Simulation summary

Crystal & Symmetry & Case & Functional & Remark & Result & experiment \\
\hline
NaIn3P2Te2 & P-4m2 & - & v2-sregTM & - & mean electron mass 0.11 m_e & - \\
monoclinic W$_{4}$Te$_{5}$Se$_{3}$ & No. 8 & - & optB88-vdW & doubtful & mean electron mass 0.49 m_e & - \\
CaTiF6 & Fm-3m & +2% uniaxial strain along [110], other dimensions held & DFT-PBEsol & - & lowest optical phonon at the zone centre (negative if imaginary) 40.04 cm⁻¹; mean electronic relative permittivity 2.139; long-wavelength refractive index (mean over directions) 1.463 & - \\
rhombohedral magnesium strontium fluoride MgSrF$_{2}$ & No. 166 & - & DFT (LDA) & - & elastic constant C13 36.49 GPa; elastic constant C33 111.1 GPa; elastic constant C44 21.15 GPa; Poisson's ratio (Hill average) 0.341 & - \\
monoclinic BiSbTe$_{3}$ & No. 11 & - & BLYP+D3 & - & volume 37.7 Å³/atom & - \\
orthorhombic Ga$_{3}$NP$_{2}$ & No. 44 & - & MACE-MPA-0+D3(BJ) (machine-learned potential) & - & volume 16.8 Å³/atom & - \\
orthorhombic YInO$_{3}$ & - & ε$_{biax}$ = -1.6% in the (010) plane & DFT-r2SCAN & - & volume 12.8 Å³/atom & unstrained YInO3 (P63cm): volume 13.86 Å³/atom (diffraction) \\
Nb4As3P & C2 & - & DFT-r2SCAN & - & transverse speed of sound in a polycrystal 3.656 km/s; elastic Debye temperature 469.1 K & - \\